Simulation summary

Formula & Space group & Case & Theory & Result & measured \\
\hline
BaCaHf2O6 & P4/mmm, no. 123 & same cell size and shape as BaPbHf2O6 & HSE06@PBE & calculated bandgap energy 5.4 eV & - \\
InGaAlP3 & P3m1, no. 156 & - & LDA & frequency of the lowest Γ-point optical mode (negative values denote imaginary frequencies) 57.70 cm^-1 & - \\
Ba2SrCaTi4O12 & I4/mmm, no. 139 & (110) in-plane biaxial strain of -2% & PBEsol & ΔE vs. the undeformed cell 12.17 meV/atom; average in-plane stress (tensile positive) -8.054 GPa & - \\
SrCaZr2O6 & Fm-3m, no. 225 & - & SCAN & effective mass of electrons 0.52 mₑ & - \\
Sc6Cr2CN & Fm-3m, no. 225 & - & PBE & frequency of the lowest Γ-point optical mode (negative values denote imaginary frequencies) -42.45 cm^-1 & - \\
Li3PS4 & I-42m & +1.5% biaxial strain in the (110) plane & MACE-MPA-0 (machine-learned potential) & average volume per atom 20 Å3/atom & - \\
ZnO & P42/mnm & +0.5% biaxial strain in the (001) plane & PW91 & ΔE vs. the undeformed cell 0.131 meV/atom; average in-plane stress (tensile positive) 0.371 GPa & - \\
CsAlSe2 & Fd-3m, no. 227 & - & MACE-MPA-0 (machine-learned potential) & isotropic aggregate V_P 3.167 km s⁻¹; aggregate shear-wave velocity V_S 1.084 km s⁻¹; Debye characteristic temperature from elastic data 107.5 K & - \\
monoclinic InSe & - & - & optB88-vdW & bulk modulus 26 GPa & bulk modulus = 44 GPa (equation-of-state fit) \\
Mn2ZrTiO6 & R3, no. 146 & - & mBJ & magnetization M 0.0 Bohr magnetons per atom & - \\
TiMoN & C2, no. 5 & - & optB86b-vdW & average DOS within approximately ±0.4 eV of the Fermi level 0.605 states/eV per atom & - \\
In2AlP2Sb & Imm2, no. 44 & - & LAK & calculated bandgap energy 1.1 eV & - \\